Volume: calculated and measured

C6H14N2 (P21/c). Calculations give 7.554 Å³/atom with PET-MAD-S 1.6+D3(BJ) (machine-learned potential), 7.47 Å³/atom with r²SCAN+rVV10, 7.492 Å³/atom with rVV10, 7.538 Å³/atom with r²SCAN+D3(BJ), 7.647 Å³/atom with r²SCAN+D3(BJ)-ATM and 7.612 Å³/atom with HSE06+D3. Measurements give 8.56 Å³/atom (170 K, diffraction) and 8.18 Å³/atom (220 K, diffraction).

NaC2O3N2H3 (P21/m). Calculations give 9.97 Å³/atom with r2SCAN. Measurements give 10.03 Å³/atom (150 K, diffraction).

sodium rhodizonate (NaC3O3). Calculations give 11.4 Å³/atom with r2SCAN. In the lab it is 11.64 Å³/atom (298 K, diffraction).

C6H14ClGdN10O7 (P-1). Calculations give 9.79 Å³/atom with r²SCAN+rVV10. In the lab it is 10.39 Å³/atom (291 K, diffraction).

C3H10N10O2 (P-1). Calculations give 8.47 Å³/atom with r²SCAN+rVV10. Measurements give 9.01 Å³/atom (173 K, diffraction).

SrIn2S4 (Fddd). Calculations give 25.72 Å³/atom with r²SCAN+rVV10, 26.34 Å³/atom with HSE06, 26.29 Å³/atom with r2SCAN and 26.19 Å³/atom with r²SCANh. Measurements give 25.66 Å³/atom (diffraction).

C16H18CuO10 (P-1). Calculations give 9.02 Å³/atom with r²SCAN+rVV10. In the lab it is 9.82 Å³/atom (293 K, diffraction).

La10Si8O3 (P6/mmm). Calculations give 23.04 Å³/atom with r²SCAN+rVV10 and 23.27 Å³/atom with r2SCAN. Measurements give 23.25 Å³/atom (298 K, diffraction).

Os2O3F7 (P21/c). Calculations give 12.95 Å³/atom with r²SCAN+rVV10. Experiment gives 13.55 Å³/atom (133 K, diffraction).

YNi2 (Fd-3m). Calculations give 15.1 Å³/atom with HSE06, 15.05 Å³/atom with r2SCAN, 15.51 Å³/atom with MACE-MPA-0 (machine-learned potential), 14.71 Å³/atom with AM05, 15.46 Å³/atom with PBE, 14.48 Å³/atom with vdW-DF-C09, 14.17 Å³/atom with LDA and 14.71 Å³/atom with PBEsol. Experiment gives 15.43 Å³/atom (diffraction) and 15.26 Å³/atom (diffraction).

Ta5P3 (Pnma). Calculations give 15.51 Å³/atom with r2SCAN. Experiment gives 15.42 Å³/atom (diffraction).

CH4N4O2 (Fdd2). Calculations give 8.35 Å³/atom with r²SCAN+rVV10. Experiment gives 8.92 Å³/atom (diffraction).

Ca2V(HPO4)2(PO4)·H2O (C2/c). Calculations give 10.59 Å³/atom with r²SCAN+U. Measurements give 10.66 Å³/atom (296 K, diffraction).

Ca4LaO(BO3)3 (Cm). Calculations give 12.28 Å³/atom with LDA, 13.23 Å³/atom with PBE, 12.96 Å³/atom with PBE0, 12.86 Å³/atom with AM05, 12.88 Å³/atom with optB86b-vdW, 12.79 Å³/atom with r²SCAN0, 12.73 Å³/atom with PBEsol and 12.92 Å³/atom with r2SCAN. In the lab it is 13.01 Å³/atom (diffraction).

C8H9Cl2NO4 (P-1). Calculations give 10.17 Å³/atom with r²SCAN+rVV10. In the lab it is 10.96 Å³/atom (303 K, diffraction).

SrPd3O4 (Pm-3n). Calculations give 12.33 Å³/atom with r²SCANh, 12.48 Å³/atom with r2SCAN, 12.83 Å³/atom with PBE, 12.34 Å³/atom with r²SCAN+rVV10 and 12.31 Å³/atom with HSE06. In the lab it is 12.36 Å³/atom (diffraction).